DFT results

With RS-DDH, we obtain for CaSnTeO6 (P312) (+3% uniaxial strain along [1-100], other dimensions held) a computed electronic band gap of 5.35 eV.
Calculations on C4H5BrN2O (P-1) (under 1 GPa) with r²SCAN+D3(BJ) yield a lowest optical phonon frequency at Γ (imaginary shown as negative) of 39.42 1/cm.
With GGA-PBEsol, we obtain for MgBeZn2Te4 (P3m1) a harmonic mean of the directional hole effective masses of 0.319 m_0, a modulus of rigidity (Hill average) of 20.80 GPa, an isotropic Young's modulus in the Voigt–Reuss–Hill (VRH) scheme of 54.46 GPa, an elastic stiffness c11 of 76.77 GPa and an elastic stiffness c12 of 33.52 GPa.
Calculations on Ti2MoN3 (Immm) (under 6 GPa) with r²SCAN yield an average volume per atom of 9.5 Å³/atom.
With HSE, we obtain for BiGa2AlN4 (Aem2) a density of 6.874 g cm⁻³, a ⟨dNN⟩ of 1.992 Å, a unit-cell edge length a of 6.719 Å, a lattice parameter b of 6.708 Å and a unit-cell edge length c of 9.248 Å.
Calculations on LiVPO5 (Aem2) with revTPSS (remark: doubtful: it includes the strain energy of another functional's geometry) yield an E − E(Pnma) of 36.72 meV/atom.
As measured, K2S3 (Cmc21) has a = 7.309, b = 9.914, c = 7.473 Å (diffraction, on the paper's own axes) and a density of 2.14 g/cm³. Calculations on K2S3 (Cmc21) with GGA-PBEsol yield a unit-cell edge length a of 7.168 Å, a lattice parameter b of 10.01 Å, a unit-cell edge length c of 7.294 Å, a density of 2.213 g cm⁻³, a ⟨dNN⟩ of 2.505 Å and a smallest first-neighbour distance of potassium of 3.081 Å.
With r²SCAN, we obtain for Hf3WSi2C6 (P3m1) a D(E) averaged from about 0.4 eV below to about 0.4 eV above EF of 0.309 states/eV per atom.
Calculations on Cr2Rh3 (I4/mmm) with r²SCAN (remark: doubtful: a missing or small moment may come from starting with too little spin, or none) yield a formation energy per atom of 0.06 eV per atom.
With GGA-PBEsol, we obtain for B5P2AsSb2 (R3m) (R3m order with 12% unlike pairs) a formation energy per atom of 0.10 eV per atom.
With HSE, we obtain for YLuO3 (R-3c) a computed electronic band gap of 4.84 eV.
With HISS, we obtain for NbLi7 (Fm-3m) an average volume per atom of 19.6 Å³/atom.
With rev-vdW-DF2, we obtain for Ge2SnSSe5 (Cm) an average volume per atom of 23.7 Å³/atom.
Calculations on Sr2BiTaO6 (Amm2) with MACE-MPA-0+D3(BJ) (machine-learned potential) (remark: doubtful: it relaxed to a cell whose proportions differ from the given one's by over 8%) yield an average volume per atom of 22.2 Å³/atom.
With LDA, we obtain for PtAl3 (P63/mmc) (remark: doubtful) a D(E) averaged from about 0.2 eV below to about 0.2 eV above EF of 0.432 states/eV per atom.
With MACE-MPA-0 (machine-learned potential), we obtain for Rb2SiSb2 (Ibam) (under biaxial strain of +0.5% in the (010) plane) a strain energy of 0.240 meV/atom and a ⟨σ∥⟩ (tension positive) of 0.190 GPa.